First-principles data

compound & space group & system & method & V/N [Å³ per atom] & expt. \\
\hline
ReCoB$_{2}$ & Amm2, No. 38 & - & HSEsol & 8.7 & - \\
YNiHgGe$_{2}$ & I-4m2, No. 119 & - & WC & 18.2 & - \\
BaSrAu$_{2}$ & P4/mmm, No. 123 & - & DFT-PBEsol & 28.2 & - \\
VCu$_{3}$ & Pm-3m, No. 221 & - & HSE12 & 13.4 & - \\
SrPdAg$_{4}$ & F-43m, No. 216 & - & DFT (r2SCAN) & 20.1 & - \\
Mg$_{3}$VO$_{4}$ & P2/c, No. 13 & (100) in-plane biaxial strain of -2.4% & DFT-PBEsol & 9.0 & - \\
TiAs$_{2}$O$_{6}$F$_{2}$ & P-3, No. 147 & - & rVV10 & 14.3 & - \\
Cu$_{3}$Sn & P6$_{3}$/mmc, No. 194 & (0001) in-plane biaxial strain of -2% & r²SCAN+SOC & 13.8 & unstrained Cu3Sn (Cmcm): volume = 14.29 Å³/atom (293 K, diffraction) \\
PdAl & R-3m, No. 166 & - & DFT (r2SCAN) & 14.2 & - \\
ZnInPTe & R3m, No. 160 & - & HISS & 26.7 & - \\
indium orthoarsenate & I4$_{1}$/amd, No. 141 & - & SevenNet-0 (machine-learned potential) & 12.7 & - \\
Sn$_{2}$PtSSe$_{5}$ & P3m1, No. 156 & 4 GPa & rVV10 & 22.6 & - \\
SrPdF$_{6}$ & Fm-3m, No. 225 & - & r²SCAN+D3(BJ) & 19.8 & - \\
Ti$_{4}$S$_{7}$Te & R3m, No. 160 & - & DFT (r2SCAN) & 20.8 & - \\
MoTlOCl4 & C2 & - & rVV10 & 23.9 & - \\
Ti$_{3}$Co$_{2}$Ni$_{3}$ & P-62m, No. 189 & - & DFT (r2SCAN) & 12.5 & - \\
Al$_{3}$PAs$_{2}$ & I-4m2, No. 119 & - & r²SCAN+D3(BJ) & 21.8 & - \\
La$_{2}$AgSi$_{3}$ & P-6m2, No. 187 & - & PET-OMat-S (machine-learned potential) & 22.7 & - \\
Sn$_{2}$Ge$_{5}$C & Cmm2, No. 35 & (100) in-plane biaxial strain of +0.8% & SOGGA & 22.2 & - \\
RhAsSe & P213 & at 10 GPa & OFR2 & 16.5 & - \\
AlGaTeSe2 & Cm & - & rVV10 & 26.1 & - \\
Au$_{2}$AgZn & P4/mmm, No. 123 & - & SOGGA & 15.8 & - \\
Zr$_{3}$NbN$_{4}$ & Pmm2, No. 25 & - & DFT (r2SCAN) & 11.7 & - \\
Ga4Se3S & P63mc & +2.4% biaxial strain in the (0001) plane & SevenNet-0+D3(BJ) (machine-learned potential) & 24.9 & - \\